DFT results

SevenNet-0 (machine-learned potential) gives RhRbCs₂O₆ (Fm-3m) ((001) biaxial strain, ε = +1%) a volume of 22 Å³ per atom. DFT (PBEsol) gives Sn₃P₂Se₆ (P-3) a volume of 26 Å³ per atom. SOGGA predicts that Mo2IrPt5 (Amm2) (-1% biaxial strain in the (001) plane) has a volume of 15 Å³ per atom. DFT (PBEsol) gives Zn₂Co₂Ce₃ (C2/m) (P = 3 GPa) a volume of 18 Å³ per atom. r2SCAN meta-GGA gives IrPd₃Ge₄ (C2/m) a volume of 16 Å³ per atom. DFT (PBEsol) predicts that ordered TiTa₀.₅Nb₀.₅NiAl₅ (I4/mmm) has a volume of 15 Å³ per atom. HSE06 hybrid DFT predicts that SbF₃ (antimony trifluoride) (P6₃/mmc) has a volume of 12 Å³ per atom. Measurements on SbF3 (Ama2) find a volume of 16.76 Å³/atom (diffraction). HSEsol predicts that AlNi₁₂P₃ (P4/mmm) has a volume of 10 Å³ per atom. r2SCAN meta-GGA predicts that Ir₃TiSiGe (P-6m2) has a volume of 14 Å³ per atom. r2SCAN meta-GGA gives ordered Cd₀.₅Zn₀.₅O (I4₁/amd) (P = 5 GPa) a volume of 11 Å³ per atom. HSE06 hybrid DFT predicts that AgBC₄P₄ (P-43m) has a volume of 28 Å³ per atom. SevenNet-l3i5 (machine-learned potential) predicts that RuLaSi₂ (Cmcm) has a volume of 20 Å³ per atom. DFT (PBEsol) gives Au₅TiAs (P4/mmm) a volume of 18 Å³ per atom. WC gives MnMgRb₂F₆ (Fm-3m) (spin polarisation off) a volume of 13 Å³ per atom. PET-MAD-S 1.6 (machine-learned potential) predicts that TaTiPtAl3 (P-6m2) has a volume of 15 Å³ per atom. r2SCAN meta-GGA predicts that RhMo₂Nb₃ (Cmmm) has a volume of 16 Å³ per atom. rev-vdW-DF2 predicts that ScICl (P1) ((001) biaxial strain, ε = +1.5%) has a volume of 29 Å³ per atom. r2SCAN meta-GGA gives Cu₂Pd₃Mg (P-3m1) ((10-10) biaxial strain, ε = +4.5%) a volume of 15 Å³ per atom. BEEF-vdW predicts that Ti3Ru (Fm-3m) (at 7.5 GPa) (remark: doubtful) has a volume of 15 Å³ per atom. HSE06+D3 gives SnW₂S₅Te (Cm) a volume of 22 Å³ per atom. rev-vdW-DF2 gives GeO (germanium monoxide) (Cmce) a volume of 15 Å³ per atom. r2SCAN meta-GGA gives ordered In₀.₇₅Ga₀.₂₅Te₀.₂₅S₀.₇₅ (Pm) a volume of 26 Å³ per atom. DFT (PBEsol) predicts that Zn₂Cu₂Mg₃P₄ (P-3m1) has a volume of 16 Å³ per atom. rev-vdW-DF2 predicts that SiSSe (P2₁/c) (uniaxially strained by +2% along [001]) has a volume of 25 Å³ per atom.